{"formula": "AlBi₃Ga₃P", "sg": "Cm", "xc": "PET-MAD-S 1.6 (machine-learned potential)", "K_0 [GPa]": 47}
{"formula": "NaPSn", "sg": "P6₃mc", "xc": "PBE", "K_0 [GPa]": 30}
{"formula": "SnSi2O6", "sg": "C2", "case": "-1.2% biaxial strain in the (100) plane", "xc": "rigid-ion Morse (force field)", "energy difference ΔE with respect to the unstrained lattice [meV/atom]": 0.701, "mean in-plane normal stress in the tension-positive convention [GPa]": -0.650}
{"formula": "aluminum antimonide", "case": "+1.6% uniaxial strain along [110]", "xc": "GW (G0W0@PBEsol)", "calculated E_g [eV]": 1.6, "measured": "unstrained AlSb (zincblende, F-43m): band gap 1.58 eV (300 K)"}
{"formula": "CuPt-ordered GaInP₂", "sg": "R3m", "case": "-1% biaxial strain in the (0001) plane", "xc": "PBE", "calculated minimum direct energy gap [eV]": 0.581, "measured": "unstrained Ga0.5In0.5P (CuPt-ordered, R3m): band gap 1.85 eV (298 K, ordered alloy, smallest gap observed)"}
{"formula": "Ag₂CuSn", "sg": "Pmm2", "case": "+0.5% uniaxial strain along [001]", "xc": "LDA", "volume per atom [Å³/atom]": 16}
{"formula": "copper(II) gallate", "sg": "Fd3̄m", "case": "on the lattice of CuRh2O4", "xc": "PBEsol", "mean nearest-neighbour (NN) spacing [angstrom]": 2.013, "⟨d⟩ from the Ga site to its 6 NNs [angstrom]": 2.023}
{"formula": "CuIr₂Ni", "sg": "I4/mmm", "xc": "PBE", "lowest ω_opt(Γ) (< 0 if imaginary) [cm-1]": 92.39}
{"formula": "HfMoN₂", "sg": "P6̄m2", "case": "+2% biaxial strain in the (0001) plane, other dimensions held", "xc": "PET-MAD-S 1.6 (machine-learned potential)", "remark": "without LO-TO splitting", "highest phonon wavenumber at q = 0 (without LO–TO splitting) [cm-1]": 616}
{"formula": "S₄Se₃Zn₇", "sg": "R3m", "case": "R3m order with 14% unlike pairs", "xc": "SevenNet-0+D3(BJ) (machine-learned potential)", "volume per atom [Å³/atom]": 21}
{"formula": "Ba₂O₈Ti₃Y", "sg": "P4/mmm", "xc": "PBE", "volume per atom [Å³/atom]": 13}
{"formula": "MoMn5Ir2", "sg": "Amm2", "case": "+1.6% biaxial strain in the (010) plane, other dimensions held", "xc": "BLYP", "density of states within about 0.2 eV of the Fermi energy [states/eV per atom]": 1.177}
{"formula": "Hf₂KO₆Sc", "sg": "Pmm2", "xc": "PBEsol", "formation energy from the elements [eV per atom]": -3.2}
{"formula": "InKTe₂", "sg": "I4/mcm", "case": "+1.5% biaxial strain in the (110) plane", "xc": "HSE06@PBE", "calculated E_g [eV]": 1.7}
{"formula": "Bi₂STe₂", "case": "nanosheet, +4% biaxial strain in its plane", "xc": "PBE", "E_vac − E_VBM [eV]": 5.7}
{"formula": "Bi₂InSbTe₆", "case": "nanosheet", "xc": "HSE03", "remark": "doubtful", "conduction band minimum below the vacuum level [eV]": 4.5}
{"formula": "Sc3C2F", "sg": "P-3m1", "case": "P-3m1 order with 17% unlike pairs", "xc": "r²SCAN+rVV10", "density of states within about 0.4 eV of the Fermi energy [states/eV per atom]": 0.476}
{"formula": "Se₄SnTa", "case": "nanosheet", "xc": "WC", "WF [eV]": 5.3}
{"formula": "PtHg2", "sg": "P4/mmm", "case": "+3% uniaxial strain along [110], other dimensions held", "xc": "r2SCAN", "remark": "without LO-TO splitting", "highest phonon wavenumber at q = 0 (without LO–TO splitting) [cm-1]": 147}
{"formula": "AgSeTeZr", "sg": "R3m", "case": "at 4 GPa", "xc": "PBEsol", "volumetric change [%]": -4.803}
{"formula": "CoP₂Ru₄Si", "sg": "Pbam", "xc": "PBE", "formation energy from the elements [eV per atom]": -0.4}
{"formula": "FeRuS₄", "sg": "P2/m", "xc": "r2SCAN", "calculated minimum direct energy gap [eV]": 1.529}
{"formula": "Si₂TiZr", "sg": "Cmmm", "xc": "PBEsol", "volume per atom [Å³/atom]": 16}
{"formula": "CuZr", "sg": "Cm", "case": "+1.5% biaxial strain in the (010) plane", "xc": "PBE", "calculated E_g [eV]": 0.0}
{"formula": "manganese telluride", "sg": "P6₃/mmc", "case": "+2.25% shear strain between [0001] and [1-100]", "xc": "PBEsol", "avg. Fermi velocity v_F [10⁵ m/s]": 3.309, "largest local magnetic moment (spin contribution) [Bohr magnetons]": 3.743, "energy difference ΔE with respect to the unstrained lattice [meV/atom]": 1.062, "shear stress σ_s [GPa]": 0.721, "measured": "unstrained MnTe (NiAs type, P63/mmc): ordered moment 5 μB (for Mn)"}
{"formula": "monoclinic hafnium oxide", "case": "+0.5% biaxial strain in the (010) plane", "xc": "PBEsol", "longest O–neighbour distance in the first coordination sphere [angstrom]": 2.241, "out-of-plane strain normal to (010) [%]": -0.399}
{"formula": "InNbO₂", "sg": "R3̄m", "xc": "LDA", "remark": "doubtful: it includes the strain energy of another functional's geometry", "formation energy from the elements [eV per atom]": -1.9}
{"formula": "C₂CdHgO₆", "sg": "R3̄", "case": "+3% biaxial strain in the (0001) plane", "xc": "PBE", "volume per atom [Å³/atom]": 13}
{"formula": "Al₃AsPSb", "sg": "Imm2", "xc": "MACE-MPA-0 (machine-learned potential)", "volume per atom [Å³/atom]": 24}
{"formula": "PbSnCl4", "case": "sheet", "xc": "HSE06@PBE", "E_vac − E_VBM [eV]": 7.4}
{"formula": "B2 MnPd", "sg": "Pm3̄m", "xc": "MACE-MPA-0 (machine-learned potential)", "remark": "not the ground state", "volume per atom [Å³/atom]": 15, "measured": "volume 15.63 Å³/atom (diffraction)"}
{"formula": "Ba₂CuTe₃", "sg": "P6̄", "xc": "PBE+D3", "density of states at the Fermi energy [states/eV per atom]": 1.358}